Computed values

| Formula | Space group | System | Theory | Result | lab value |
|---|---|---|---|---|---|
| BaSrTi2O6 | Cm | +3% biaxial strain in the (001) plane | hybrid DFT (HSE06) | computed band gap 3.90 eV | Ba0.5Sr0.5TiO3 (alloy, Pm-3m): optical gap = 3.05 eV (film, spin-coated at 5500 rpm on Si(100), annealed 850 C, reflectance Tauc plot) |
| cubic CsPbF3 | Pm-3m | - | DFT (r2SCAN) | volume 22.6 Å³ per atom | volume = 22.12 Å³/atom (diffraction) |